Simulation summary

Crystal  Space group  Case  Theory  Result  observed
orthorhombic Al4PdNiMn2  Pmmm  -  PBEsol+DMFT  calculated band gap 0.00 eV  -
M-type LuTaO4  C2/c  -1% biaxial strain in the (001) plane  PET-OMat-S (machine-learned potential)  volume 11.8 Å³/atom  unstrained LuTaO4 (P2/c): volume 11.92 Å³/atom (diffraction)